| formula | symmetry | case | method | remark | result | measured |
|---|---|---|---|---|---|---|
| trigonal PbTiC$_{2}$ | P3m1 | - | r²SCAN | doubtful: it includes the strain energy of another functional's geometry | E$_{f}$ 0.54 eV/atom | - |
| PbFI | - | sheet, -1% uniaxial strain in its plane, at right angles to a shortest lattice vector | N12-SX | - | ionization energy 6.97 eV | - |
| tetragonal In$_{5}$CN$_{4}$ | I4/m | - | GAM | - | density of states within about 0.2 eV of the Fermi energy 0.510 states/eV per atom | - |
| TaWMoCo5 | Amm2 | - | r²SCAN | doubtful | E$_{f}$ 0.12 eV/atom | - |
| Mg3Sn2Se2Te3 | C2/m | - | MACE-MPA-0 (machine-learned potential) | without LO-TO splitting | highest phonon wavenumber at q = 0 (without LO–TO splitting) 246 cm-1 | - |
| trigonal GST225 | - | +4.5% shear deformation between [1$\bar{1}$00] and [0001] | rev-vdW-DF2 | - | strain energy 4.976 meV atom⁻¹; tangential stress 0.925 GPa | - |
| orthorhombic CdBa$_{2}$As$_{2}$ | Ibam | - | GLLB-SC | - | computed lowest direct band-gap energy E$_{dir}$ 1.945 eV | - |
| rhombohedral Sr$_{2}$SI$_{2}$ | R$\bar{3}$m | - | BEEF-vdW | - | elastic tensor component C$_{13}$ 6.25 GPa; elastic tensor component C$_{33}$ 18.01 GPa; elastic tensor component C$_{44}$ 3.69 GPa; ν$_{H}$ 0.276 | - |
| cubic MoHfBa$_{2}$O$_{6}$ | Fm$\bar{3}$m | - | DFT-LDA | - | density of states within about 0.2 eV of the Fermi energy 0.396 states/eV per atom | - |
| CH6BF4N3 | R3m | at 2 GPa | HSE06+D3 | - | average electron effective mass 2.01 m0 | - |
| tetragonal CuPd$_{2}$Zr | I4/mmm | -3% biaxial strain parallel to (110) | GGA-PBEsol | - | density of states within about 0.2 eV of the Fermi energy 0.383 states/eV per atom; Fermi velocity averaged over the Fermi surface 5.174 10⁵ m/s; strain energy 31.13 meV atom⁻¹; average of the two in-plane principal stresses (tension taken as positive) -11.00 GPa | - |
| orthorhombic PdPtFe$_{2}$ | Pmmm | - | rSCAN | - | density of states within about 0.2 eV of the Fermi energy 0.579 states/eV per atom; Fermi velocity averaged over the Fermi surface 5.035 10⁵ m/s; spin polarisation of the electronic states near the Fermi level -59.74 %; maximum spin magnetic moment on a single atom 3.334 Bohr magnetons | - |
| A15 triniobium aluminide | - | -1.5% strain along the [001] axis, no transverse cell relaxation | TASK | - | computed energy gap 0.00 eV | unstrained Nb3Al (Pm-3n): band gap = 0 eV (a metal, no gap) |
| TaFeGa5 | P4/mmm | -2.25% biaxial strain in the (001) plane | PET-OMat-S (machine-learned potential) | - | V/N 15.3 A^3/atom | - |
| InGa3N4 | R3m | on the lattice of InAl3N4 | GGA-PBEsol | - | G$_{VRH}$ 83.48 GPa; polycrystalline Young's modulus (Hill) 222.0 GPa; elastic tensor component C$_{11}$ 353.1 GPa; elastic tensor component C$_{12}$ 151.4 GPa; elastic tensor component C$_{13}$ 131.2 GPa | - |
| monoclinic Nb$_{5}$TaC$_{3}$S$_{6}$ | Cm | - | BEEF-vdW | - | E$_{f}$ -0.96 eV/atom | - |
| hexagonal GaIn$_{2}$Mg$_{3}$Sr$_{3}$ | P$\bar{6}$2m | - | HSE | - | V/N 29.9 A^3/atom | - |
| trigonal GaIn$_{7}$Te$_{3}$Se$_{5}$ | P3m1 | at 1.5 GPa | rev-vdW-DF2 | - | V/N 30.1 A^3/atom | - |
| monoclinic CrSbBi | C2/m | using the MoSbBi cell parameters | rev-vdW-DF2 | doubtful: it relaxed to a cell whose proportions differ from the given one's by over 8% | density of states within about 0.2 eV of the Fermi energy 0.787 states/eV per atom | - |
| monoclinic BiLi$_{5}$O$_{5}$ | C2/m | - | GGA-PBEsol | - | V/N 10.6 A^3/atom | BiLi5O5 (Cm): volume = 10.52 Å³/atom (diffraction) |
| C3H9ClGe | P21/m | - | HSE06+D3 | - | mean distance between the germanium site and the 3 closest atoms 1.931 Å | - |
| tetragonal Al$_{5}$Cu$_{3}$Ru | I$\bar{4}$m2 | - | r2SCAN+rVV10 | - | density of states within about 0.2 eV of the Fermi energy 0.443 states/eV per atom | - |
| triclinic PdCoPt$_{6}$Fe$_{8}$ | P$\bar{1}$ | - | HSE | - | density of states within about 0.4 eV of the Fermi energy 0.217 states/eV per atom; spin polarisation of the electronic states near the Fermi level -20.89 %; maximum spin magnetic moment on a single atom 3.574 Bohr magnetons | - |
| orthorhombic Cu$_{3}$PtTi$_{4}$ | Pmm2 | - | r²SCAN | - | V/N 14.6 A^3/atom | - |